Computed values

Formula, Space group, System, Method, Remark, Result, lab value
sphalerite (ZnS), -, shear strain of +4.5% between the [110] and [001] directions, r²SCAN, -, softest optical mode frequency at q = 0 (negative if unstable) 267.8 cm^-1; mean electronic dielectric constant ε∞ 5.446; isotropically averaged refractive index n(λ → ∞) 2.334, "unstrained ZnS (F-43m): electronic permittivity 5.13; unstrained ZnS (sphalerite, F-43m): refractive index 2.35 (at 589 nm)"
monoclinic Pt3TeS5, Cm, -, HSE06+D3(BJ), -, average volume per atom 18.3 Å³ per atom, -
BaSrPt2As2, P-3m1, -, r²SCAN, -, average volume per atom 24.9 Å³ per atom, -
Ag2P2O7, C2/m, +1.12% shear strain between [001] and [010], r²SCAN, doubtful: the gap is so narrow that the bands may be crossed or inverted, theoretical Eg^dir 0.275 eV, -
monoclinic Sn2Zn2S2TeSe, Pm, -, r2SCAN+rVV10, -, average volume per atom 26.2 Å³ per atom, -
rhombohedral GaAl6Sb7, R3m, -, PBEsol, -, average volume per atom 29.1 Å³ per atom, -
monoclinic In5PBi2Sb2, C2/m, -, r²SCAN, without LO-TO splitting, highest optical phonon frequency at Γ 211 cm^-1, -
tetragonal ordered Mg0.2Zn0.8Se, I-4, -, PBEsol, -, average volume per atom 23.1 Å³ per atom, -
SrAu2GaSn, I-4m2, -, HSE06, -, average volume per atom 23.6 Å³ per atom, -
hexagonal Zr2S, P63/mmc, -, GFN1-xTB (tight binding), -, softest optical mode frequency at q = 0 (negative if unstable) 40.76 cm^-1, -
Rb2VCl3F, Immm, "+2.4% uniaxial strain along [001], other dimensions held", PBE0-1/3, not the ground state, theoretical electronic band gap 5.19 eV, -
ScAg2Si2, I4/mmm, on the lattice of EuAg2Si2, PBEsol, -, softest optical mode frequency at q = 0 (negative if unstable) 78.79 cm^-1, -
monoclinic MgAu2F8, C2/m, -, rVV10, -, theoretical Eg^dir 1.533 eV, -
hexagonal LaAgCuGa3, P-6m2, -, PBEsol, -, E_form -0.41 eV atom⁻¹, -
trigonal SrMn2Bi2, P-3m1, -, HISS, not the ground state; doubtful, theoretical electronic band gap 0.30 eV, -
delafossite AgAlO2, R-3m, external pressure of 6 GPa, HSE06, -, theoretical Eg^dir 4.151 eV, -